DFT (PBEsol) run on CSi3 [P3m1] finished: volume = 14.5 Å³ per atom
DFT (LDA) run on Nb finished: volume = 17.1 Å³ per atom [lab value: volume 17.98 Å³/atom (diffraction)]
PET-MAD-S 1.6 (machine-learned potential) run on L12 Zr3Al, external pressure of 2 GPa finished: volume = 20.7 Å³ per atom [lab value: Zr3Al (Pm-3m) at ambient pressure: volume 21.18 Å³/atom (diffraction)]
DFT (PBE) run on D022 TiAl3 [I4/mmm], +0.8% uniaxial strain parallel to [001] finished: volume = 16.0 Å³ per atom
PET-OMat-S (machine-learned potential) run on BaAg2S2 [I4/mmm] finished: volume = 23.2 Å³ per atom [lab value: BaAg2S2 (P-3m1): volume 23.97 Å³/atom (diffraction)]
PET-MAD-S 1.6 (machine-learned potential) run on MgBe2P2 [P-3m1] finished: volume = 14.4 Å³ per atom
PET-OMAD-S (machine-learned potential) run on ordered Mo0.5W0.5C [P-3m1] finished: volume = 10.3 Å³ per atom
DFT (LDA) run on Mg2RhAu [P4/mmm] finished: volume = 15.3 Å³ per atom
DFT (PBEsol) run on Li2CuSb [F-43m] finished: volume = 15.2 Å³ per atom
PET-OMat-S (machine-learned potential) run on ordered W0.25Mo0.75 [P4/mmm] finished: volume = 15.9 Å³ per atom
WC run on MgZn2Se3 [I-4m2] finished: volume = 24.2 Å³ per atom
vdW-DF-cx run on YScIn2N4 [R3m] finished: volume = 12.9 Å³ per atom
PBE+D3 run on α-B [R-3m], external pressure of 10 GPa finished: volume = 6.9 Å³ per atom [lab value: B (R-3m) at ambient pressure: volume 7.32 Å³/atom (diffraction)]
PET-OMat-S (machine-learned potential) run on InGaN2 [R3m] finished: volume = 13.9 Å³ per atom
SevenNet-0 (machine-learned potential) run on hcp Cd, external pressure of 2 GPa finished: volume = 21.9 Å³ per atom [lab value: Cd (P63/mmc) at ambient pressure: volume 21.59 Å³/atom (diffraction)]
DFT (r2SCAN) run on SrCu2Sb2 [P-3m1] finished: volume = 24.7 Å³ per atom